First-principles data

1. Ca2LaPt2PdGa3 (Amm2): PET-OMat-S (machine-learned potential) V/N 21.1 Å^3/atom
2. SrIr2B2 (Fddd), +3% biaxial strain in the (001) plane: r²SCAN V/N 15.8 Å^3/atom [experiment: unstrained SrIr2B2 (Fddd): volume 15.19 Å³/atom (diffraction)]